Task: estimate the PBE result for LiGdOS (space group P4/nmm) (-1% biaxial strain in the (001) plane).
Answer: cell volume per atom 16.0 Å³ per atom

Task: estimate the PBE result for cubic SrVO₃ (space group Pm3̄m).
Answer: DOS near EF (about ±0.2 eV) 0.338 states/eV per atom and electron spin polarization in an energy window around EF 15.99 %

Q: What does MACE-MPA-0 (machine-learned potential) give for Au2AgSn (space group Amm2) (+3% uniaxial strain along [001])?
A: The strain-induced change in total energy is 1.137 meV atom⁻¹ and the σ_uniaxial (tensile > 0) is 0.581 GPa.

Q: What does PBE give for TiGe3O8 (space group C2/m)?
A: The effective mass of electrons is 1.15 m0.

Experimentally, CaF2 (Fm-3m) has a volume of 13.59 Å³/atom (diffraction).
Task: estimate the PET-OMat-S (machine-learned potential) result for fluorite calcium fluoride.
Answer: cell volume per atom 14.0 Å³ per atom

Task: estimate the PBEsol result for Au₂AlSn (space group P6̄m2) (-0.75% uniaxial strain along [0001]).
Answer: lattice parameter along the a axis 4.109 Å, c-axis length 5.530 Å, D_calc 11.08 g/cm^3, mean nearest-neighbor separation 2.702 Å, min. Sn–1NN distance 2.774 Å and d_max from Sn to its first coordination shell 2.774 Å

When V2C (Pbcn) is measured, the volume is 10.99 Å³/atom (diffraction).
Q: What does PET-OMat-S (machine-learned potential) give for divanadium carbide (space group Fd3̄m)?
A: The cell volume per atom is 11.2 Å³ per atom.

When Mg3CdTe4 (alloy, F-43m) is measured, the band gap is 2.8 eV (film).
Task: estimate the PBE result for Mg₃CdTe₄ (space group P4̄3m) (+3.38% shear strain between [001] and [110]).
Answer: theoretical bandgap 1.67 eV

Q: What does HSE06 give for In2PSb (space group P-4m2)?
A: The theoretical bandgap is 0.00 eV.

Q: What does MACE-MPA-0 (machine-learned potential) give for Pd₂HgAg (space group C2/m) (+1% biaxial strain in the (010) plane)?
A: The strain-induced change in total energy is 1.700 meV atom⁻¹ and the average in-plane stress (tensile positive) is 1.573 GPa.

Q: What does GW (G₀W₀@PBE) give for Li2HfMoO6 (space group R3) (+1.6% biaxial strain in the (0001) plane)?
A: The theoretical bandgap is 4.88 eV.

Task: estimate the PBE+D3(BJ) result for Re₂S₃Te (space group Imm2).
Answer: DOS near EF (about ±0.4 eV) 0.499 states/eV per atom

Q: What does PBEsol give for PtPdZn₂ (space group Pmmm) (+1% biaxial strain in the (001) plane)?
A: The lattice parameter along the a axis is 2.874 Å, the length of lattice vector b is 3.454 Å, the c-axis length is 5.649 Å, the D_calc is 12.80 g/cm^3, the mean nearest-neighbor separation is 2.653 Å and the min. Pt–1NN distance is 2.654 Å.

Q: What does PBE+D3(BJ) give for gamma-gallium selenide (+0.75% biaxial strain in the (0001) plane)?
A: The lowest zone-center optical phonon frequency (negative if imaginary) is 55.13 1/cm.

Q: What does PBEsol give for HfZrTi₂O₈ (space group Pm)?
A: The lattice parameter along the a axis is 6.226 Å, the length of lattice vector b is 3.889 Å, the c-axis length is 9.258 Å, the D_calc is 3.655 g/cm^3, the mean nearest-neighbor separation is 1.884 Å and the ∠(a, c) of the conventional cell is 90.02 deg.

Q: What does rev-vdW-DF2 give for a sheet of WV₂MoO₁₀?
A: The maximum local spin moment is 0.902 μ_B.

Task: estimate the SevenNet-l3i5 (machine-learned potential) result for MgZnO₂ (space group Cm).
Answer: cell volume per atom 12.3 Å³ per atom

Task: estimate the PBE0@PBE result for Sn₃Ge₂SiN₈ (space group Pm) (+2% biaxial strain in the (001) plane, other dimensions held).
Answer: theoretical minimum direct band gap 2.747 eV

Q: What does PBEsol give for a sheet of InGaSe₂ (+1.5% biaxial strain in its plane)?
A: The reciprocal of the direction-averaged inverse hole effective mass is 2.595 m0.

Q: What does PBE+D3(BJ) give for MgZnTe₂ (space group P3m1)?
A: The cell volume per atom is 30.4 Å³ per atom.

Q: What does PBEsol give for Ni8CO (space group P4/mmm)?
A: The D_calc is 8.176 g/cm^3, the mean nearest-neighbor separation is 1.979 Å, the lattice parameter along the a axis is 3.700 Å, the c-axis length is 7.382 Å and the ⟨dNN⟩ (O site, 6-fold coordination) is 1.869 Å.

Q: What does PBE0@PBE give for HZO (space group Pc)?
A: The theoretical bandgap is 6.42 eV.

Experiment gives unstrained Sb2Se3 (Pnma) a band gap of 1.2 eV (300 K).
Q: What does r2SCAN+D3(BJ) give for orthorhombic Sb2Se3 (space group Pnma) (+3% biaxial strain in the (100) plane, other dimensions held)?
A: The theoretical bandgap is 1.09 eV.

Q: What does PBE give for Zr₄TiN₅ (space group C2/m) (+3% biaxial strain in the (001) plane, other dimensions held)?
A: The DOS near EF (about ±0.2 eV) is 0.416 states/eV per atom and the average in-plane stress (tensile positive) is 15.16 GPa.

Task: estimate the PBEsol result for AlBN₂ (space group P3m1) (at 4 GPa) (remark: without LO-TO splitting).
Answer: maximum zone-center phonon frequency (no LO-TO splitting) 1032 1/cm

Task: estimate the PET-MAD-S 1.6+D3(BJ) (machine-learned potential) result for Cs₂Pb₂Cl₃Br₃ (space group Pmm2).
Answer: heat of formation -1.74 eV atom⁻¹

Task: estimate the MACE-MPA-0 (machine-learned potential) result for SrZn2PAs (space group P3m1).
Answer: Voigt–Reuss–Hill shear modulus 31.80 GPa, Young's modulus (Voigt–Reuss–Hill average) 81.57 GPa, elastic tensor component C11 110.4 GPa, elastic tensor component C12 34.97 GPa, elastic tensor component C13 38.82 GPa and elastic tensor component C33 116.7 GPa

Q: What does rSCAN give for Ge₂SbAsTe₅ (space group P3m1) (remark: doubtful: it includes the strain energy of another functional's geometry)?
A: The heat of formation is -0.02 eV atom⁻¹.

Task: estimate the PBEsol result for lithium disilicate (space group Ccc2).
Answer: d_max from Si to its first coordination shell 1.666 Å

Q: What does PBE give for GeSi2 (space group C2/m)?
A: The D_calc is 3.310 g/cm^3, the mean nearest-neighbor separation is 2.386 Å, the lattice parameter along the a axis is 13.04 Å, the length of lattice vector b is 3.937 Å, the c-axis length is 5.564 Å and the ∠(a, c) of the conventional cell is 115.2 deg.

Task: estimate the PBE result for InBP2 (space group P-4m2) (+1% biaxial strain in the (001) plane).
Answer: lowest zone-center optical phonon frequency (negative if imaginary) 117.3 1/cm

Q: What does PBEsol give for GeSb2Se4 (space group R3m) (remark: doubtful: the gap is so narrow that the bands may be inverted)?
A: The reciprocal of the direction-averaged inverse hole effective mass is 0.172 m0.